- rhombohedral TaAl<sub>5</sub> intermetallic in R-3c: DFT-PBE average volume per atom 16 Å³ per atom
- monoclinic zirconium tantalum palladium silicide ZrTaPd<sub>2</sub>Si<sub>4</sub> in Pm: DFT-PBEsol ΔH<sub>f</sub> -0.5 eV atom⁻¹
- cubic ordered Mg<sub>0.5</sub>Zn<sub>0.5</sub>Al<sub>2</sub>O<sub>4</sub> in F-43m, +3.6% biaxial strain in the (001) plane: rigid-ion Morse (force field) average volume per atom 10 Å³ per atom
- simple cubic antimony, at 0.5 GPa: PET-OMat-S (machine-learned potential) average volume per atom 29 Å³ per atom [experiment: Sb (Pm-3m) at ambient pressure: volume 31.55 Å³/atom (diffraction)]
- L12 Ga<sub>3</sub>Sc: DFT-r2SCAN a-axis length 4.075 Å, ρ<sub>calc</sub> 6.236 g/cm3, avg. NN distance r<sub>NN</sub> 2.881 Å [experiment: a = 4.092 Å (cubic AuCu3-type, powder X-ray diffraction)]
- rhombohedral hafnium tantalum carbide HfTaC<sub>2</sub> in R-3m: optB88-vdW DOS within ~0.2 eV of E<sub>F</sub> 0.289 states/eV per atom, mean magnitude of the group velocity on the Fermi surface 7.248 10⁵ m/s
- Mn2SeSO8 in Amm2, moments aligned ferromagnetically: PBEsol+U largest local magnetic moment (spin contribution) 4.221 μ_B
- cubic calcium magnesium platinum oxide CaMgPt<sub>6</sub>O<sub>8</sub> in Pm-3: DFT-PBE average volume per atom 12 Å³ per atom
- ReMoTe4 in Pm: rVV10 average volume per atom 27 Å³ per atom
- rhombohedral yttrium bismuth aluminum oxide YBiAl<sub>2</sub>O<sub>6</sub> in R32: DFT-PBE reciprocal of the direction-averaged inverse hole effective mass 1.293 mₑ
- Pb2ZrTiO6 in Pmm2: DFT (LDA) effective mass of electrons 0.31 mₑ
- Pd4GeTi in P-6m2, on the lattice of Pd4GeSn: DFT-PBEsol DOS within ~0.2 eV of E<sub>F</sub> 0.760 states/eV per atom
- trigonal HgGeNAs in P3m1: PET-OMAD-S (machine-learned potential) bulk modulus K 70 GPa
- Nb2S3Se in P-6m2, P3m1 order with 15% unlike pairs: vdW-DF-C09 (remark: doubtful: it includes the strain energy of another functional's geometry) ΔH<sub>f</sub> -1.2 eV atom⁻¹
- monoclinic lithium arsenide Li<sub>2</sub>As<sub>3</sub> in C2/m: DFT (LDA) ΔH<sub>f</sub> -0.3 eV atom⁻¹
- cubic Lu<sub>2</sub>AgTl intermetallic in Fm-3m, at 6 GPa: DFT-r2SCAN (remark: doubtful: the pseudopotential, basis or grid may have caused an error) lowest Γ-point phonon frequency excluding acoustic modes (imaginary reported as negative) 77.91 cm⁻¹